Computed values

Task: estimate the HSE06 result for cubic intermetallic MgHfRuPt (F-43m).
Answer: volume 16.1 Å³/atom

Q: What does rigid-ion Morse (force field) give for tetragonal SiO2 (I-4) (remark: doubtful)?
A: The volume is 16.0 Å³/atom.
In the lab, SiO2 (P3221) shows a volume of 12.56 Å³/atom (diffraction).

Q: What does MACE-MPA-0 (machine-learned potential) give for Ge5SSe2Te2 (I4mm)?
A: The energy of formation is -0.15 eV/atom.

Task: estimate the PET-OMat-S (machine-learned potential) result for tetragonal intermetallic ZrTaRu2 (P4/mmm).
Answer: elastic constant C44 59.66 GPa, Poisson's ratio (Hill average) 0.371, longitudinal speed of sound in a polycrystal 4.800 km/s, transverse speed of sound in a polycrystal 2.176 km/s and elastic Debye temperature 285.4 K

Q: What does LDA give for monoclinic AsPTe3 (P2/m)?
A: The highest zone-centre vibration of the computed cell is 263.2 cm⁻¹.

Task: estimate the rev-vdW-DF2 result for Ba2CaWO6 (C2/m).
Answer: theoretical smallest direct gap 2.914 eV
Measurements on Ba2CaWO6 (I4/m) find a band gap of 3.6 eV (powder, diffuse reflectance).

Task: estimate the r2SCAN result for ZrTaSi (P4/nmm).
Answer: resistivity times mean free path, ρλ (along c) 31.02 10⁻¹⁶ Ω m²

Q: What does r²SCAN+rVV10 give for Heusler VNi2Al?
A: The volume is 11.8 Å³/atom.

Task: estimate the HSE06 result for Fe2MnPd (Cmmm) (remark: not the ground state; doubtful; without LO-TO splitting).
Answer: top optical phonon 272 cm-1

Q: What does HSE06 give for tetragonal AlNbO4 (aluminum niobium oxide) (I41md)?
A: The lattice constant a is 6.457 Å, the lattice constant c is 5.894 Å, the density is 4.970 g/cm³, the mean distance to the nearest neighbour is 1.888 Å and the mean distance from Nb to its 6 nearest neighbours is 1.977 Å.

Task: estimate the LDA result for monoclinic Ag2Ga2S3Te (C2) (-1.5% biaxial strain in the (001) plane).
Answer: energy relative to the unstrained cell 2.412 meV/atom and mean in-plane stress, positive in tension -1.132 GPa

Task: estimate the PET-MAD-S 1.6 (machine-learned potential) result for tetragonal intermetallic AgAu5Cd2 (I4/mmm).
Answer: energy of formation -0.14 eV/atom

Q: What does DD-RSH-CAM give for orthorhombic Y2ScInN4 (yttrium scandium indium nitride) (Cmmm) (at 7.5 GPa)?
A: The theoretical smallest direct gap is 1.894 eV.

Task: estimate the HSE06 result for orthorhombic ordered Mg0.5Hg0.5S (Pmn21).
Answer: energy of formation -0.91 eV/atom

Task: estimate the PBEsol on HSE06 bands + SOC result for orthorhombic ordered Si0.5Ge0.25Sn0.25 (Fmm2) (at 3 GPa) (remark: doubtful).
Answer: electron mobility at 300 K (mean over directions) 2868 cm²/(V s)

Q: What does optB88-vdW give for tetragonal intermetallic Ru3Co2Al5 (P4/mmm)?
A: The energy of formation is -0.62 eV/atom.

Q: What does PBEsol give for PdS2F (C2221)?
A: The elastic Debye temperature is 304.3 K.

Task: estimate the r2SCAN result for orthorhombic intermetallic Zr6Cr3CuIr2 (Cmmm).
Answer: density of states within about 0.4 eV of the Fermi level 0.693 states/eV per atom, spin polarisation near the Fermi level -40.18 % and largest spin moment on one atom 2.454 μB

Q: What does HSE06 give for monoclinic Zr2NbCN (C2)?
A: The energy of formation is -1.08 eV/atom.

Q: What does Stillinger-Weber (force field) give for Hg5Se2Te3 (R3m)?
A: The bulk modulus is 46 GPa.

Q: What does r2SCAN give for Ge3Si2C (I-4m2) (at 5 GPa)?
A: The volume is 17.2 Å³/atom.

Q: What does PBEsol give for C2GeSi9 (P3m1)?
A: The elastic Debye temperature is 593.6 K.

Task: estimate the PBEsol result for tetragonal ordered Zn0.2Hg0.8Se (I-4m2).
Answer: shear modulus (Hill average) 16.14 GPa, Young's modulus (Hill average) 44.01 GPa, elastic constant C11 79.63 GPa, elastic constant C12 33.06 GPa, elastic constant C13 48.11 GPa and elastic constant C33 66.75 GPa

Task: estimate the PET-OMAD-S (machine-learned potential) result for CsNaS (P63/mmc).
Answer: lowest optical phonon at the zone centre (negative if imaginary) 42.64 cm⁻¹, mean lattice thermal conductivity at 300 K 0.923 W/(m K), lattice thermal conductivity across the c axis at 300 K 1.083 W/(m K), lattice thermal conductivity along the c axis at 300 K 0.604 W/(m K) and mean lattice thermal conductivity at 300 K with a single isotope of each element 0.924 W/(m K)